When a Mo-on-Zr substitution in Zr<sub>4</sub>FeCo [I422] (1 out of 16) is calculated with r²SCAN, the unit-cell parameter a is 6.233 Å, the unit-cell edge length c is 5.609 Å, the ⟨d⟩ from the doped site to its 4 NNs is 2.579 Å and the ΔV<sub>atom</sub>/V<sub>atom</sub> is -1.938 %.
We ran GGA-PBEsol on S substituting for O (next to 4 Eu) in Eu2Sn2O7 [Fd-3m] (1 in 28) and found that its ΔE<sub>sub</sub> is 4.7 eV.
When the (100) face of PbSn<sub>4</sub>Se<sub>5</sub> [C2/m] (12.2 Å slab) is calculated with r²SCAN (remark: doubtful: the cells may differ in a second way, such as a distortion that only some of them made, so their differences needn't come from the stated change), the γ<sub>surf</sub> is 0.2 J/m^2.
When FePtMn<sub>3</sub>Ni<sub>3</sub> [Pm] is calculated with GGA-PBEsol (remark: doubtful: the cell and its end members may not have kept one structure), the ΔE<sub>mix</sub> vs. P-6m2 FePtNi<sub>6</sub> and P-6m2 FePtMn<sub>6</sub> is 109.4 meV/atom.
We ran GGA-PBEsol on Fe16Al15Pt [Fm-3m] and found that its density of electronic states g(E) within roughly 0.4 eV on either side of the Fermi level is 1.182 states/eV per atom, its spin polarization near the Fermi level is -47.92 % and its maximum atom-resolved spin moment is 0.831 μB.
When a Nb-on-Ta substitution in CrB-type tantalum monoboride (12.5% Nb doping) is calculated with r²SCAN, the unit-cell parameter a is 3.283 Å, the unit-cell edge length b is 8.693 Å, the unit-cell edge length c is 3.154 Å, the ⟨d⟩ from the doped site to its 7 NNs is 2.431 Å and the ΔV<sub>atom</sub>/V<sub>atom</sub> is 0.216 %.
When the (101) face of Sr<sub>3</sub>Ga<sub>2</sub>O<sub>6</sub> [I4/mmm] (3.8 Å slab) is calculated with vdW-DF2 (remark: doubtful: it includes the strain energy of another functional's geometry), the γ<sub>surf</sub> is 0.8 J/m^2.
When the (101) surface of Fe2Si [P4/mmm] (10.5 Å film) is calculated with r²SCAN (remark: doubtful: it includes the strain energy of another functional's geometry), the γ<sub>surf</sub> is 2.6 J/m^2.
When a (100)-oriented film of Mg<sub>3</sub>Pt<sub>7</sub> (thickness ≈ 14 Å, indexed as {110} in the underlying cubic cell, Zn substituted for the outermost Mg) is calculated with GGA-PBEsol, the density of electronic states g(E) within roughly 0.2 eV on either side of the Fermi level is 0.690 states/eV per atom.
We ran RPA@r2SCAN on Ba2TeSe [P4/mmm] and found that its ΔE<sub>mix</sub> vs. Pm-3m BaTe and Pm-3m BaSe is 35.85 meV/atom.
When Ta2TiFe3As3 [Amm2] is calculated with MGGAC, the density of electronic states g(E) within roughly 0.4 eV on either side of the Fermi level is 0.636 states/eV per atom, the spin polarization near the Fermi level is -3.89 % and the maximum atom-resolved spin moment is 1.954 μB.
We ran M06-SX on a neutral O vacancy (next to 2 Mg and 4 Zn) in MgZn3O4 [P21/m] (32-atom cell) and found that its computed largest spacing between adjacent energy levels near the Fermi level is 2.241 eV and its computed energy gap between occupied and unoccupied states is 2.241 eV. As measured, Mg0.25Zn0.75O (alloy, wurtzite, P63mc) has a band gap of 3.8 eV (film, 300 K, optical absorption).